Within G0W0@r2SCAN, plus r2SCAN's shift by spin-orbit coupling, CsSnI3 (space group Pnma) (on the r2SCAN+rVV10 structure) (remark: it relaxed far from the starting structure) is found to have a theoretical minimum direct energy gap of 1.22 eV. Within HSEsol, SrB6 (space group Pm-3m, no. 221) is found to have a theoretical minimum direct energy gap of 0.33 eV. As measured, it has a band gap of 1.15 eV (cubic hexaboride, single crystal, ARPES). Within mTASK, RbBiGeS4 (space group P21/c, no. 14) (on the r2SCAN+rVV10 structure) is found to have a theoretical minimum direct energy gap of 2.97 eV. Within B3LYP, K2Au2SnS4 (space group P-1, no. 2) (on the r2SCAN+rVV10 structure) is found to have a theoretical minimum direct energy gap of 3.22 eV. Within HSEsol, Gd(NO3)(OH)2 (space group P21, no. 4) is found to have a theoretical minimum direct energy gap of 5.73 eV. Within G0W0@r2SCAN, Li2SiO3 (space group Cmc21, no. 36) (on the r2SCAN structure) is found to have a theoretical minimum direct energy gap of 9.34 eV. beta-Na2S2 (space group P63/mmc, no. 194) was studied in r2SCAN+D4, where its theoretical minimum direct energy gap equals 1.61 eV. Within r2SCAN+D4, skutterudite IrSb3 is found to have a theoretical minimum direct energy gap of 0.40 eV. scheelite-type CaMoO4 (space group I41/a, no. 88) (on the r2SCAN structure) was studied in HSE06 hybrid DFT, where its theoretical minimum direct energy gap equals 4.88 eV. In the lab, it shows a band gap of 3.87 eV (powder, optical band gap). Within PBE0, RbFeMo2O8 (space group P-3m1, no. 164) is found to have a theoretical minimum direct energy gap of 4.70 eV. Within PBE0, KIn(TeO3)2 (space group Pnma) is found to have a theoretical minimum direct energy gap of 5.01 eV. beta-Ga2Se3 (space group Cc) (on the r2SCAN structure) was studied in r2SCANh, where its theoretical minimum direct energy gap equals 2.17 eV. Experiment gives it a band gap of 1.98 eV (β, 300 K, electrical). Within HSE06 hybrid DFT, CsPbI2Br (space group Pnma, no. 62) is found to have a theoretical minimum direct energy gap of 2.42 eV. Within DFT (PBE), BaCu2GeS4 (space group P3121) is found to have a theoretical minimum direct energy gap of 0.91 eV. When BaCu2GeS4 (P3121) is measured, the band gap is 2.47 eV (powder). mixed-valence perovskite CsAuCl3 was studied in BLYP, where its theoretical minimum direct energy gap equals 1.00 eV. orthorhombic BaBr2 (space group Pnma) (on the r2SCAN+rVV10 structure) was studied in G0W0@HSE06, where its theoretical minimum direct energy gap equals 7.00 eV. Cs2CrO4 (space group Pnma, no. 62) was studied in PBE0, where its theoretical minimum direct energy gap equals 5.58 eV. Within LAK, LuFe2O4 (space group R-3m, no. 166) is found to have a theoretical minimum direct energy gap of 0.51 eV. When it is measured, the optical gap is 0.5 eV (roughly, the onset of charge transfer from Fe²⁺ to Fe³⁺, at an unstated temperature, from optical transmittance, on a single crystal). Within r2SCAN, corrected for spin-orbit coupling, orthorhombic CsPbBr3 (space group Pnma, no. 62) is found to have a theoretical minimum direct energy gap of 1.27 eV. Within r2SCAN meta-GGA, foordite SnNb2O6 is found to have a theoretical minimum direct energy gap of 2.04 eV. Within HSE06 hybrid DFT, corundum-type V2O3 (space group R-3c) is found to have a theoretical minimum direct energy gap of 2.15 eV. As measured, V2O3 (C2/c) has a band gap of 0.6 eV (at an unstated temperature). Within G0W0@HSE06, CdI2-type CoBr2 (on the r2SCAN+U+rVV10 structure) is found to have a theoretical minimum direct energy gap of 4.94 eV. As measured, CoBr2 (P-3m1) has a band gap of 3.0 eV (film, 1 layer, scanning tunnelling spectroscopy). Within vdW-DF3-opt2, antifluorite Li2O is found to have a theoretical minimum direct energy gap of 5.47 eV. Within HSE06 hybrid DFT, γ-Ge3N4 (space group Fd-3m) is found to have a theoretical minimum direct energy gap of 3.53 eV. Na6Si3OS8 (space group P21/c, no. 14) was studied in rVV10, where its theoretical minimum direct energy gap equals 3.26 eV. Within an optimally tuned hybrid with spin-orbit coupling, Rb2Cu2TiS4 (space group P42/mcm, no. 132) (on the r2SCAN structure) is found to have a theoretical minimum direct energy gap of 3.60 eV. YCl3 (space group C2/m, no. 12) was studied in rev-vdW-DF2, where its theoretical minimum direct energy gap equals 4.58 eV. Within DD-RSH-CAM with spin-orbit coupling, tetragonal BiOCl (space group P4/nmm, no. 129) (on the r2SCAN+rVV10 structure) is found to have a theoretical minimum direct energy gap of 4.30 eV. Experiment gives BiOCl (P4/nmm) a smallest direct gap of 3.5 eV (298 K, optical absorption). Within HISS, rutile-type MgH2 (on the r2SCAN structure) is found to have a theoretical minimum direct energy gap of 6.48 eV. Ba2B10O17 (space group P-1, no. 2) (on the r2SCAN structure) was studied in evGW0, where its theoretical minimum direct energy gap equals 9.46 eV. Within r2SCAN0, InI (space group Cmcm, no. 63) (on the r2SCAN+rVV10 structure) is found to have a theoretical minimum direct energy gap of 2.42 eV. Within B3LYP, Ba2InSbSe5 (space group Cmc21, no. 36) is found to have a theoretical minimum direct energy gap of 2.28 eV.